Simulation summary

[DFT (LDA)] trigonal Mo7NbN8 (P3m1), -2% uniaxial strain along [0001]: DOS near E_F (about ±0.4 eV) = 0.430 states/eV per atom
[rVV10] orthorhombic PbCoH3 (Cmcm): DOS near E_F (about ±0.2 eV) = 0.468 states/eV per atom
[DFT (LDA)] cubic RuGe (Pm-3m), -1.2% uniaxial strain along [001]: volume per atom = 13 Å³ per atom
[HSE06@PBE] cubic AlAs: calculated band gap E_g = 2.1 eV; vs experimental value: band gap = 2.16 eV (approximate)
[DFT-PBEsol] rhombohedral AuPd (R-3m), +1.6% biaxial strain in the (0001) plane: calculated band gap E_g = 0.0 eV
[DFT-PBEsol] orthorhombic BiAs3Se2Te4 (Imm2): DOS near E_F (about ±0.2 eV) = 0.513 states/eV per atom
[MACE-MPA-0 (machine-learned potential)] orthorhombic ordered Sn0.5Ge0.5O2 (Cmmm), +0.75% shear strain between [100] and [001]: lowest optical phonon frequency at Γ (imaginary shown as negative) = 123.5 cm-1
[SevenNet-l3i5 (machine-learned potential)] orthorhombic Ti2MgO5 (Cmc2_1): formation energy from the elements = -3.0 eV atom⁻¹; vs experimental value: Ti2MgO5 (Cmcm): formation enthalpy = -2509 kJ/mol (298 K, NIST-JANAF thermochemical tables)